Computed values

Formula & Space group & System & Functional & Remark & Result & experiment \\
\hline
triclinic AlGa$_5$P$_5$As & P1, No. 1 & O$_\text{P}$ defect (site 4 of 5), 1 in 10 & r2SCAN meta-GGA & - & total spin magnetic moment of the cell 0.990 μ_B; largest single-site spin moment (m$_{max}$) 0.326 μ_B & - \\
orthorhombic CrIrSc$_2$O$_8$ & Cmmm, No. 65 & Cl$_\text{O}$ defect (next to 1 Cr and 2 Sc), 12.5% Cl & rSCAN & - & density of states within about 0.4 eV of the Fermi energy 0.319 states/eV per atom; near-E$_F$ spin polarization 35.63 %; total spin magnetic moment of the cell 4.024 μ_B; largest single-site spin moment (m$_{max}$) 2.319 μ_B & - \\
CsAgTeCl6 & P312 & (11-20) surface, 10.4 Å film & DFT (PBEsol) & - & CBM depth below vacuum 4.52 eV & - \\
monoclinic Al$_8$IrCu$_7$O$_{16}$ & C2/m, No. 12 & close pair & Hartree-Fock & doubtful: it includes the strain energy of another functional's geometry & E(pair) − E(isolated defects) 1.115 eV & - \\
Ni3In & P63/mmc & - & AM05 & doubtful: it includes the strain energy of another functional's geometry & formation energy per atom -0.08 eV/atom & formation enthalpy = -46.93 kJ/mol (298.15 K, experimental value quoted from Schmid) \\
MnGaSn & - & (001) film, about 12 Å thick & DFT-LDA & - & net magnetic moment μ 0.66 μB/atom & - \\
rhombohedral Cu$_2$Ni$_3$Ru$_2$ & R3m, No. 160 & - & r2SCAN meta-GGA & - & density of states within about 0.4 eV of the Fermi energy 1.006 states/eV per atom; near-E$_F$ spin polarization -36.38 %; largest single-site spin moment (m$_{max}$) 0.732 μ_B & - \\
InSb & - & Nb$_\text{In}$ defect, 1 in 16 & r2SCAN meta-GGA & doubtful & ΔE$_{sub}$ 1.76 eV & - \\